Simulation summary

We ran LDA+SOC on 1T-SnSe2 (P-3m1) (+1.5% uniaxial strain along [1-100]) (remark: doubtful: the gap is so narrow that the bands may be crossed or inverted) and found that its calculated band gap is 0.12 eV. In experiments on unstrained SnSe2 (1T layered hexagonal (trigonal), P-3m1), the band gap is 1.0 eV (optical absorption).